First-principles data

Compound & Space group & System & Method & Remark & Calculated E_g [eV] & observed \\
\hline
Ti2Pd3NiGe3 & Amm2 & -2.25% biaxial strain in the (001) plane & SCAN & - & 0.00 & - \\
monoclinic C₂H₂N₄O₁₂ & P2₁/c & biaxially strained by +2.4% in the (010) plane, cell otherwise fixed & r2SCAN+D3(BJ) & - & 4.59 & - \\
Al2P2SnO8 & P-3 & - & HSE06 hybrid DFT & - & 0.00 & - \\
hexagonal AsC₂Mn₄Sn & P6̄m2 & lattice parameters set to Mn₄GeC₂As values & HSEsol & - & 0.00 & - \\
trigonal Eu₂H₆Zn & P3̄m1 & - & HSE06 hybrid DFT & doubtful & 0.73 & - \\
rhombohedral F₆OsSr & R3̄ & lattice parameters set to BaOsF₆ values & HISS & - & 3.36 & - \\
monoclinic Ca₂GaPt₂Sn₃ & Cm & external pressure of 0.5 GPa & HISS+SOC & - & 0.00 & - \\
LaCuGa3 & I4mm & +2% uniaxial strain along [110] & TPSS & - & 0.00 & unstrained LaCuGa3 (I4mm): band gap 0 eV (a metal, no gap) \\
anti-CdI2-type Ti2O & P-3m1 & +1% uniaxial strain along [0001], other dimensions held & GGA-PBEsol & - & 0.00 & - \\
CdHgZnSe3 & P3m1 & - & GGA-PBEsol & - & 0.00 & - \\
rhombohedral HfNb₃O₈ & R3̄m & (0001)-plane biaxial strain: -2% & PBEsol+DMFT & - & 0.00 & - \\
C6H5I2N & P212121 & +2% biaxial strain in the (010) plane & HSEsol+SOC & - & 3.72 & - \\
hexagonal Mo₂PtSe₄Te₂ & P6̄m2 & - & HSE12 & - & 0.00 & - \\
wurtzite-stannite CdCu₂S₄Si & - & external pressure of 7.5 GPa & HSE06 hybrid DFT & - & 2.67 & CdCu2S4Si (wurtz-stannite, Pmn21) at ambient pressure: band gap 2.45 eV (300 K, indirect) \\
trigonal BIn₃N₆Sc₂ & P3m1 & - & GGA-PBEsol & - & 0.60 & - \\
trigonal S₄Sn₃Te₂ & P3m1 & (0001)-plane biaxial strain: -1% & HSE06+D3(BJ) & - & 0.00 & - \\
CoCuAl2 & I4/mmm & +2% uniaxial strain along [110], other dimensions held & GGA-PBEsol & - & 0.00 & - \\
cubic AgCdCr₄Se₈ & F4̄3m & - & r2SCAN meta-GGA & - & 0.00 & - \\
monoclinic B₄Fe₃Mn & C2/c & - & HISS & - & 0.00 & - \\
trigonal BiCl₆MgRb & P312 & external pressure of 4.5 GPa & AK13 & - & 4.97 & - \\
monoclinic MoSe₁₀Ta₄ & Cm & - & vdW-DF-cx & - & 0.00 & - \\
hexagonal Pb₃Ti₅ & P6₃/mcm & - & HSE06 hybrid DFT & - & 0.00 & - \\
monoclinic ordered Sr₀.₅Ca₀.₅PbTe₂ & P2/m & - & evGW0@r2SCAN & - & 2.23 & - \\
orthorhombic In₂Rh & Fddd & - & r2SCAN meta-GGA & - & 0.00 & - \\
tetragonal BrCl₅Rb₂Ti & I4mm & uniaxial [110] strain of +1.5% & HSE06 hybrid DFT & - & 3.14 & - \\
In2Ga2AlSb5 & C2221 & +0.5% biaxial strain in the (001) plane & HSE06 hybrid DFT & - & 0.67 & - \\
orthorhombic Al₆As₅GaP₂ & Imm2 & - & GGA-PBEsol & - & 1.30 & - \\
monoclinic BeSn₂Te₄Zn & C2/m & (001)-plane biaxial strain: -2% & MS0 & - & 0.00 & - \\
orthorhombic BrCl₃Cs₂Yb & Cmmm & - & DD-RSH-CAM & 4f levels left out & 7.95 & - \\
orthorhombic F & Fmmm & - & HSE06+D3 & - & 6.01 & - \\
triclinic ordered Cd₀.₃₇₅Hg₀.₆₂₅O & P1 & external pressure of 2 GPa & HSE06+D3(BJ) & - & 1.57 & - \\
tetragonal CoInMn₂N & P4/mmm & biaxially strained by +2% in the (001) plane, cell otherwise fixed & HSE06 hybrid DFT & - & 0.00 & - \\